crystal  symmetry  case  method  mean atomic volume [Å3/atom]  observed
BaPbHf2O6  #25  -  SevenNet-l3i5 (machine-learned potential)  14.7  -
Fe5Pt3Ni2  #123  under biaxial strain of -1.5% in the (100) plane  PBEsol  12.2  -
α-PbO2-type TiO2  -  -  LDA  9.9  TiO2 (P42/mnm): volume = 10.38 Å³/atom (diffraction)
Mn2Fe4CdSn  #166  -  MACE-MPA-0 (machine-learned potential)  13.9  -
WO2  #225  -  PBE+D3(BJ)  9.9  WO2 (P21/c): volume = 11.09 Å³/atom (diffraction)
m-Li2ZrO3  -  under biaxial strain of +0.5% in the (001) plane  rigid-ion Morse (force field)  10.2  -
rock-salt ScN  Fm-3m  -  PBE  11.5  volume = 10.94 Å³/atom (diffraction)
Pb2SnHg2S5  #160  -  PET-MAD-S 1.6 (machine-learned potential)  24.0  -
Sc2ZrN2S2  #187  -  MACE-MPA-0 (machine-learned potential)  17.0  -
CdZn2S3  #156  under biaxial strain of +2.4% in the (0001) plane  PBE  22.8  -
CaPbZr2O6  #38  -  PBEsol  13.8  -
FeCoPdCu  Pmmm  -3% biaxial strain in the (001) plane  PBEsol  11.7  -
SC16 GaAs  Pa-3  at 3 GPa  Tersoff (force field)  19.8  GaAs (F-43m) at ambient pressure: volume = 22.59 Å³/atom (diffraction)
Bi2O3  #227  under biaxial strain of -0.5% in the (111) plane  rev-vdW-DF2  17.7  unstrained Bi2O3 (P-421c): volume = 16.88 Å³/atom (diffraction)
AgCuZn2  P4/mmm  +3% uniaxial strain along [110]  MACE-MPA-0 (machine-learned potential)  14.6  -
β-NiAl  -  under biaxial strain of -1% in the (110) plane  MS2  11.5  unstrained NiAl (Pm-3m): volume = 11.96 Å³/atom (diffraction)
Pr2MgSnO6  #123  P = 2.5 GPa  PET-OMat-S (machine-learned potential)  12.7  -
Cu3Au-type La3In  -  -  r2SCAN+SOC  32.7  volume = 32.88 Å³/atom (diffraction)
SbB2N3  #167  -  rev-vdW-DF2  10.8  -
CuAlC2O6  #148  under biaxial strain of +0.75% in the (0001) plane  MACE-MPA-0 (machine-learned potential)  9.8  -
InGaAl2O6  Cm  -  MACE-MPA-0 (machine-learned potential)  11.3  -
AgAu2Sn  #216  -  PBEsol  18.6  -
Cu3TaAs2I2  #35  under biaxial strain of +1.5% in the (010) plane  PET-MAD-S 1.6 (machine-learned potential)  25.8  -
ordered Ge0.75Si0.25  #160  -  revTPSS  22.3  -